First-principles data

1. PbFCl-type zirconium oxide sulfide: r2SCAN meta-GGA V/N 14 A^3/atom [observed: ZrOS (P213): volume 15.40 Å³/atom (diffraction)]
2. Ge₄Ru₃Si (space group #156): GGA-PBE density of electronic states g(E) within roughly 0.2 eV on either side of the Fermi level 0.729 states/eV per atom